Task: estimate the HSE06 result for MnGaSi (space group No. 139) ((001) in-plane biaxial strain of -2%).
Answer: theoretical energy gap 0.00 eV

Task: estimate the HSE06 result for chalcopyrite AgInSe2 (space group I-42d) (-3% uniaxial strain along [110]).
Answer: theoretical energy gap 0.98 eV
When unstrained AgInSe2 (chalcopyrite, I-42d) is measured, the band gap is 1.22 eV (300 K, optical absorption).

Q: What does PBEsol+SOC give for spinel ZnGa2O4?
A: The theoretical energy gap is 2.53 eV.

Q: What does mBEEF give for HgIn2TeSe3 (space group No. 8)?
A: The theoretical energy gap is 0.85 eV.

Q: What does HSE06 give for γ-CuI (space group F-43m) (at 2 GPa)?
A: The theoretical energy gap is 2.84 eV.
In the lab, CuI (F-43m) at ambient pressure shows a band gap of 3.0 eV.

Q: What does HISS give for Cu3AsTe4 (space group No. 121) (uniaxial strain ε = -2% along [100])?
A: The theoretical energy gap is 0.00 eV.

Q: What does BLYP give for SrCu2In2 (space group No. 139) (with the lattice vectors of SrIr2In2)?
A: The theoretical energy gap is 0.00 eV.

Q: What does HSE06 give for Mg2SiSeS3 (space group No. 1)?
A: The theoretical energy gap is 3.73 eV.

Q: What does HSE06 give for Li2ReBr6 (space group No. 148) (remark: not the ground state)?
A: The theoretical energy gap is 2.56 eV.

Task: estimate the r2SCAN result for KBaTi2O6 (space group No. 25).
Answer: theoretical energy gap 0.00 eV

Q: What does r2SCAN give for Sr2PdAlGa2 (space group No. 187)?
A: The theoretical energy gap is 0.00 eV.

Task: estimate the HSE06 result for Cd2Mg2S3Se (space group No. 25).
Answer: theoretical energy gap 2.75 eV

Task: estimate the HSE06 result for TaMo2CrN2 (space group No. 99) (remark: doubtful).
Answer: theoretical energy gap 0.00 eV

Q: What does HSE06 give for ZnAgIn (space group P4/nmm) (on the lattice of AuAgIn)?
A: The theoretical energy gap is 0.00 eV.

Task: estimate the evGW0@PBEsol result for Sc3InGa2N6 (space group No. 156) (with the lattice vectors of Sc3InAl2N6).
Answer: theoretical energy gap 1.52 eV

Q: What does HSE06 give for BeMg4Se5 (space group No. 82)?
A: The theoretical energy gap is 3.75 eV.